First-principles data

formula & space group & case & functional & remark & result & expt. \\
\hline
Zr$_{3}$GaC & Pm$\bar{3}$m, cubic & - & PET-OMat-S (machine-learned potential) & - & formation energy -0.58 eV/atom & - \\
ordered In$_{0.4}$Sc$_{0.2}$Al$_{0.4}$N & I$\bar{4}$m2, tetragonal & keeping the In$_{2}$GaAl$_{2}$N$_{5}$ lattice & r²SCAN+rVV10 & - & computed smallest direct gap 1.696 eV & - \\
Ge & Im-3m & - & DFT-r2SCAN & - & volume 18.7 Å³/atom & Ge (Fd-3m): volume = 22.63 Å³/atom (diffraction) \\
C8H8O2Te2 & P-1 & -0.5% biaxial strain in the (001) plane & HSE06+D3 & - & computed smallest direct gap 1.243 eV & - \\
In$_{3}$B$_{2}$AsSb$_{4}$ & Imm2, orthorhombic & - & rev-vdW-DF2 & - & density of states within about 0.2 eV of the Fermi level 0.153 states/eV per atom & - \\
NiCu$_{5}$ & Cmmm, orthorhombic & external pressure of 5 GPa & SevenNet-l3i5 (machine-learned potential) & - & volume 11.3 Å³/atom & - \\
NbGeC$_{2}$ & P3m1, trigonal & - & SevenNet-l3i5 (machine-learned potential) & - & shear modulus (Hill average) 67.15 GPa; Young's modulus (Hill average) 178.9 GPa; elastic constant C11 282.8 GPa; elastic constant C12 118.1 GPa; elastic constant C13 122.3 GPa; elastic constant C33 307.3 GPa & - \\
BiNbO$_{4}$ & Cmc2$_{1}$, orthorhombic & - & r²SCAN+rVV10 & doubtful & mean electron effective mass 0.96 m_e & - \\
Cr$_{6}$GaGe & Pm$\bar{3}$, cubic & (001) biaxial strain, ε = -1.2% & r²SCAN-L & - & density of states within about 0.2 eV of the Fermi level 0.762 states/eV per atom & - \\
ordered Zn$_{0.8}$Hg$_{0.2}$Se$_{0.2}$Te$_{0.8}$ & I4mm, tetragonal & - & DFT-r2SCAN & - & volume 25.3 Å³/atom & - \\
tetragonal Ti2MoCN2 & I4mm, No. 107 & under 8 GPa & DFT-HSE06 & - & density of states within about 0.4 eV of the Fermi level 0.313 states/eV per atom & - \\
Ta2Re & I4/mmm & - & SevenNet-0 (machine-learned potential) & - & volume 17.2 Å³/atom & - \\